First-principles data

In the lab, unstrained SnTe (Fm-3m) shows a volume of 31.11 Å³/atom (diffraction). When rock-salt SnTe in Fm-3m (+0.8% uniaxial strain along [110]) is calculated with r2SCAN meta-GGA, the volume is 33 A^3/atom.
When ordered Hf0.5Zr0.5SeTe in P2/m is calculated with r2SCAN+D3(BJ), the volume is 28 A^3/atom.
When Cu3Au-type Mg3In is calculated with DFT (PBE), the volume is 23 A^3/atom.
We ran DFT-LDA on Zn2SiGeN4 in Pc and found that its volume is 10 A^3/atom.
We ran rev-vdW-DF2 on TaMo3S2Te6 in P-6m2 and found that its volume is 24 A^3/atom.
We ran DFT-LDA on TiSiN2O in P21 (+1.5% biaxial strain in the (001) plane) and found that its volume is 14 A^3/atom.
When Ir7Pt in Cmmm (-2.4% biaxial strain in the (010) plane) is calculated with GFN1-xTB (tight binding), the volume is 15 A^3/atom.
When ordered In0.25Al0.75P0.5As0.5 in Pmm2 (at 0.5 GPa) is calculated with DFT (PBE), the volume is 23 A^3/atom.
When In3GaN3As in Pm is calculated with GFN1-xTB (tight binding), the volume is 18 A^3/atom.
We ran DFT (PBEsol) on NaNb4O5F in P4/mmm (-1% biaxial strain in the (001) plane) and found that its volume is 13 A^3/atom.
When La5ScO9 in P3m1 is calculated with SevenNet-l3i5 (machine-learned potential), the volume is 16 A^3/atom.
We ran DFT (PBE) on LaEuAl8 in Cmmm and found that its volume is 21 A^3/atom.
We ran DFT (PBE) on NiAuAgPb in R-3m (at 5 GPa) and found that its volume is 18 A^3/atom.
When RbYOS in Pmm2 is calculated with DFT (PBEsol), the volume is 28 A^3/atom.
We ran PBE+D3(BJ) on BiSe3 in P4/mmm and found that its volume is 25 A^3/atom.
When CuPt-ordered In2PAs in R3m (+2% biaxial strain in the (0001) plane) is calculated with DFT (PBE), the volume is 29 A^3/atom.
When NbMoS3Se in P3m1 is calculated with rev-vdW-DF2, the volume is 19 A^3/atom.
We ran DFT-LDA on TaHfSe4 in P2/m and found that its volume is 22 A^3/atom.
We ran PET-OMat-S (machine-learned potential) on CoAg2Cu in Pmm2 (-1.5% biaxial strain in the (001) plane) and found that its volume is 15 A^3/atom.
We ran DFT (PBE) on SrNi4As6 in C2/c and found that its volume is 17 A^3/atom.
When ZrCoBi in F-43m is calculated with DFT (PBE), the volume is 20 A^3/atom.
We ran r2SCAN meta-GGA on L12 FePd3 and found that its volume is 14 A^3/atom.
When HgZn2SeTe2 in P3m1 is calculated with r2SCAN meta-GGA, the volume is 29 A^3/atom.
We ran PW91 on ordered Zr0.5Hf0.5O2 in P-4m2 and found that its volume is 11 A^3/atom.
We ran DFT (PBEsol) on LiVSe2 in R-3m and found that its volume is 18 A^3/atom.
When ordered Cd0.5Hg0.25Zn0.25S in P3m1 (P3m1 order with 10% unlike pairs) is calculated with Stillinger-Weber (force field), the volume is 24 A^3/atom.
Measurements on unstrained InS (Pnnm) find a volume of 23.29 Å³/atom (diffraction). When InS in P-6m2 (+1.5% biaxial strain in the (0001) plane) is calculated with PET-MAD-S 1.6+D3(BJ) (machine-learned potential), the volume is 27 A^3/atom.
We ran optB88-vdW on PF5 in P63/mmc and found that its volume is 12 A^3/atom.
When WCrN in P4/nmm (+1% uniaxial strain along [110]) is calculated with DFT (PBEsol), the volume is 10 A^3/atom.
When Fe5Co4Pt in P4/mmm is calculated with DFT (PBEsol), the volume is 11 A^3/atom.
We ran DFT (PBEsol) on MgLa2GeO6 in P4/mmm and found that its volume is 11 A^3/atom.
We ran LAK on Sn2HfTiO6 in Amm2 and found that its volume is 14 A^3/atom.